Simulation summary

Crystal; Space group; Theory; Bulk modulus [GPa]; expt.
rock salt SrO; No. 225; AM05; 90; bulk modulus 88 GPa (rocksalt, adiabatic)
Zr2SnC MAX phase; -; PBE0; 136; -
MnP-type CrAs; -; B3LYP; 91; -
ZnAl2O4 spinel; No. 227; vdW-DF2; 176; bulk modulus 211 GPa (polycrystal)
perovskite NaMgF3; No. 62; MS2; 77; bulk modulus 75.6 GPa (single crystal, Brillouin scattering)
3R-CuCrO2; -; SCAN, Reuss's bound, as under hydrostatic pressure; 164; bulk modulus 156 GPa (delafossite, powder, 298 K, 3rd-order Birch-Murnaghan fit, high-pressure XRD)
α-MoSi2; I4/mmm; rev-vdW-DF2; 206; bulk modulus 191.8 GPa (tetragonal, about 95% dense, 5.991 g/cc)
rock-salt YS; Fm-3m; DFT (PBE); 95; bulk modulus 93 GPa
Cr3Si; Pm-3n; r2SCAN+rVV10; 161; -
Nb2AlC MAX phase; No. 194; optB88-vdW; 175; bulk modulus 165 GPa (polycrystal, ultrasonic speeds of sound)
orthorhombic CsPbBr3; -; hybrid DFT (HSE06); 18; bulk modulus 17.5 GPa (orthorhombic perovskite, 300 K, high-pressure synchrotron powder XRD)
bunsenite (NiO); -; rev-vdW-DF2; 205; bulk modulus 195 GPa (bunsenite, periclase group, adiabatic, from compression data, Birch-Murnaghan fit)
galena (PbS); Fm-3m; B3LYP; 52; bulk modulus 52.9 GPa
europium iridium germanide EuIrGe3; No. 107; r2SCAN, Reuss's bound at 300 K; 98; bulk modulus 100 GPa (powder, 295 K, synchrotron XRD to 38 GPa in neon)
ReO3-type ScF3; -; vdW-DF3-opt2; 94; bulk modulus 61 GPa (290 K, neutron powder diffraction)
hcp Tl; -; DFT (r2SCAN); 32; bulk modulus 35.9 GPa (298 K, isothermal)